monoclinic Na3Ag2AuF6 (C2/m, No. 12), +1.6% equibiaxial strain in (001), other strain components zero by r2SCAN → energy relative to the unstrained cell 1.685 meV/atom, mean in-plane stress, positive in tension 1.079 GPa
RhAuCu4 (F-43m) by PET-MAD-S 1.6 (machine-learned potential) → bulk modulus 153 GPa
trigonal BaAlP2O8 (P-3m1, No. 164) by HSE06 → density of states within about 0.4 eV of the Fermi level 0.433 states/eV per atom
orthorhombic Nb2TaMo (Cmm2, No. 35) by MACE-MPA-0 (machine-learned potential) → energy of formation -0.04 eV/atom
triclinic SbSe2S3F (P1, No. 1) by PET-MAD-S 1.6+D3(BJ) (machine-learned potential) → energy of formation -0.47 eV/atom
LaLuNiCu (Amm2) by HSE06 (remark: doubtful: it includes the strain energy of another functional's geometry) → energy of formation -0.27 eV/atom
tetragonal MgNb2Rh3 (P4/mmm, No. 123) by rSCAN → density of states within about 0.2 eV of the Fermi level 0.870 states/eV per atom
rhombohedral SrCu4P2 (R-3m, No. 166) by HSE06 → density of states within about 0.2 eV of the Fermi level 0.106 states/eV per atom, shear modulus (Hill average) 39.11 GPa, Young's modulus (Hill average) 102.4 GPa, elastic constant C11 178.2 GPa, elastic constant C12 67.85 GPa, elastic constant C13 41.45 GPa
tetragonal VNi6Bi (P4/mmm, No. 123), -3% equibiaxial strain in (001), other strain components zero by HISS → calculated band gap 0.00 eV
TiTeSe2S2 (P-1), +3.6% biaxial strain in the (100) plane by r2SCAN+D3(BJ) → longest distance from S to its first shell of neighbours 2.657 Å, strain normal to the (100) plane -1.381 %
orthorhombic Au2Al (Cmmm, No. 65) by r2SCAN → volume 16.5 Å³/atom
orthorhombic Ti2TaN3 (Immm, No. 71) by MS-B86bl → volume 10.0 Å³/atom
Sr3Ca3SnS8 (R-3m) by r2SCAN → static permittivity 10.2
cubic Sc7In (Fm-3m, No. 225) by AM05 → density of states within about 0.2 eV of the Fermi level 1.400 states/eV per atom
cubic Re3Si (Pm-3n, No. 223) by HSE06 (remark: without LO-TO splitting) → top optical phonon 305 cm-1
TiTaZrAl5 (P4/mmm) by HSE06 (remark: without LO-TO splitting) → top optical phonon 314 cm-1
β-gallium sesquioxide (C2/m, No. 12) by PBEsol → shear modulus (Hill average) 72.68 GPa, Young's modulus (Hill average) 190.7 GPa, Poisson's ratio (Hill average) 0.312, longitudinal speed of sound in a polycrystal 6.726 km/s, transverse speed of sound in a polycrystal 3.514 km/s, elastic Debye temperature 533.2 K; vs experiment: shear modulus 88 GPa (β, Voigt average from measured single-crystal stiffnesses), Young's modulus 261 GPa (β, single crystal, nanomechanical resonators), Poisson's ratio 0.295 (β, single crystal), Debye temperature 562 K (single crystal, from elastic constants measured by resonant ultrasound spectroscopy)
hexagonal Ru2Pt (P-6m2, No. 187) by HSE06 (remark: without LO-TO splitting) → top optical phonon 287 cm-1
tetragonal NaLiTe (P4/nmm, No. 129) by mBEEF → volume 24.1 Å³/atom; vs experiment: NaLiTe (Pnma): volume 25.07 Å³/atom (diffraction)
trigonal In7Sn2 (P-31m, No. 162), +1.6% biaxial strain parallel to (11-20) by HSE06 → calculated band gap 0.00 eV
tetragonal CdCaTe2 (P4/mmm, No. 123) by r2SCAN → density of states within about 0.2 eV of the Fermi level 0.271 states/eV per atom, mean Fermi velocity 3.283 10⁵ m/s
RbNiBiF6 (P3) by r2SCAN+rVV10 (remark: doubtful: it relaxed to a cell whose proportions differ from the given one's by over 8%) → volume 14.7 Å³/atom
Te2SeSO8 (Cm), +3% biaxial strain in the (010) plane, other dimensions held by r2SCAN (remark: without LO-TO splitting) → top optical phonon 961 cm-1
rhombohedral Sc2In2AlN5 (R-3m, No. 166), under 1.5 GPa by HSE06 → calculated smallest direct gap 3.033 eV